Simulation summary

Within DFT (PBEsol), ZrWAlC [P-6m2] is found to have a cell volume per atom of 14.7 Å3/atom.

Measurements on NbPd3 (I4/mmm) find a volume of 14.90 Å³/atom (diffraction). Within DFT (PBEsol), D022 NbPd3 [I4/mmm] is found to have a cell volume per atom of 14.9 Å3/atom.

Within DFT (PBEsol), LiPd2Sn [Fm-3m] is found to have a B<sub>0</sub> of 126 GPa.

In the lab, La2O3 (C-form, Ia-3) shows an optical gap of 5.6 eV (film, onset of strong absorption, UV absorption edge). Within GW (G0W0@PBE), A-La<sub>2</sub>O<sub>3</sub> (10 GPa) is found to have a computed direct band gap of 5.338 eV.

Experimentally, unstrained CdS (F-43m) has a volume of 24.81 Å³/atom (diffraction). zinc-blende CdS [F-43m] (+0.75% biaxial strain in the (110) plane) was studied in Stillinger-Weber (force field), where its cell volume per atom equals 25.1 Å3/atom.

Measurements on MgIn2S4 (Fd-3m) find a volume of 21.80 Å³/atom (diffraction). Within DFT (PBEsol), normal spinel MgIn<sub>2</sub>S<sub>4</sub> is found to have a cell volume per atom of 22.2 Å3/atom.

Sc2GaN3 [Immm] was studied in DFT (PBEsol), where its ΔE<sub>f</sub> equals -1.42 eV atom⁻¹.

HfV<sub>3</sub>N<sub>4</sub> [P4/mmm] was studied in DFT (PBE), where its cell volume per atom equals 9.7 Å3/atom.

Within DFT (PBEsol), rutile RuO<sub>2</sub> (+0.75% [110] uniaxial strain) is found to have a mean transverse normal strain of -0.122 %.

As measured, unstrained InP (F-43m) has a hole mass of 0.64 m_e (weighted average). zinc-blende InP [F-43m] (+1.5% biaxial strain in the (001) plane) was studied in vdW-DF-C09, where its hole eff. mass (directional harmonic avg.) equals 0.073 m₀, its elastic strain energy equals 3.033 meV atom⁻¹ and its ⟨σ<sub>∥</sub>⟩ (tension positive) equals 1.229 GPa.

PtAg [I4<sub>1</sub>/amd] was studied in DFT (r2SCAN), where its near-Fermi-level density of states (DOS, window half-width ≈ 0.2 eV) equals 0.638 states/eV per atom, its average electron speed at the Fermi level equals 3.385 10⁵ m/s, its direction-averaged ω<sub>p</sub> equals 4.223 eV, its intraband plasma frequency ω<sub>p</sub> (E ∥ ab) equals 4.158 eV, its ħω_p,c equals 4.351 eV and its direction-averaged ρλ equals 14.91 10⁻¹⁶ Ω m².

ordered TiPtGe<sub>0.5</sub>Si<sub>0.5</sub> [P-4m2] was studied in DFT (PBEsol), where its cell volume per atom equals 16.9 Å3/atom.